First-principles data

Crystal & Space group & System & Theory & Remark & Result & expt. \\
\hline
Mg$_2$BN$_2$Cl & #15 & - & DFT-HSE06 & - & cell volume per atom 15.0 Å³/atom & Mg2BN2Cl (Pbca): volume 14.26 Å³/atom (diffraction) \\
intermetallic VAl & #166 & - & PET-MAD-S 1.6 (machine-learned potential) & - & heat of formation -0.10 eV per atom & - \\
intermetallic Zr$_2$RuHg & #123 & - & DFT-r2SCAN & - & heat of formation -0.43 eV per atom & - \\
CuSb & Fm-3m & - & LAK & - & cell volume per atom 20.9 Å³/atom & - \\
TiHfSi$_2$O$_8$ & #119 & - & DFT-r2SCAN & - & cell volume per atom 10.2 Å³/atom & - \\
NaYO$_2$ (sodium yttrium oxide) & #194 & uniaxial [11$\bar{2}$0] strain of +2% & DFT-r2SCAN & without LO-TO splitting & highest Γ-point phonon frequency 527 1/cm & - \\
Ga$_2$AlP$_2$Bi & #44 & - & DFT-PBEsol & - & heat of formation -0.20 eV per atom & - \\
BaTaRuAs$_2$ (barium tantalum ruthenium arsenide) & #119 & - & SCAN & - & calculated E$_g$ 0.00 eV & - \\
ZnHg$_2$Te$_3$ (zinc mercury telluride) & #119 & - & DFT-PBEsol & - & elastic stiffness constant C$_{44}$ 23.42 GPa; Poisson's ratio (Hill) 0.335; longitudinal wave velocity of the polycrystalline aggregate 3.016 km s⁻¹; aggregate shear-wave velocity V$_S$ 1.503 km s⁻¹; θ$_D$ from elastic constants 157.8 K & - \\
ordered TiS$_{0.5}$Se$_{1.5}$ & #12 & - & rVV10 & - & mean distance d$_{avg}$ of the 6 nearest atoms from the Ti site 2.549 Å & - \\
Be3ZnSe4 & P-43m & +0.5% biaxial strain in the (110) plane & DFT-HSE06 & - & calculated E$_g$^dir 3.562 eV & - \\
Al$_2$BP$_3$ & #119 & - & DFT-r2SCAN & - & a-axis lattice constant 3.609 Å; c lattice constant 16.01 Å; mass per unit volume 2.512 g/cm3; ⟨d$_{NN}$⟩ 2.208 Å; minimum first-shell distance around B 2.103 Å; maximum first-shell B–neighbour separation r$_{max}$ 2.103 Å & - \\
Al2Se5 & C2/m & - & r2SCAN+D3(BJ) & - & calculated E$_g$ 1.56 eV & - \\
TiTa$_2$CN$_2$ & #40 & - & SevenNet-l3i5 (machine-learned potential) & - & cell volume per atom 11.4 Å³/atom & - \\
Mo$_3$TaS$_4$Se$_4$ & #156 & - & HSE06+D3(BJ) & - & density of states within about 0.4 eV of the Fermi energy 0.153 states/eV per atom & - \\
ordered Zr$_{0.5}$Ti$_{0.5}$S$_2$ & #164 & biaxial ε$_∥$ = -1.5%, (0001) plane & DFT (LDA) & - & cell volume per atom 18.6 Å³/atom & - \\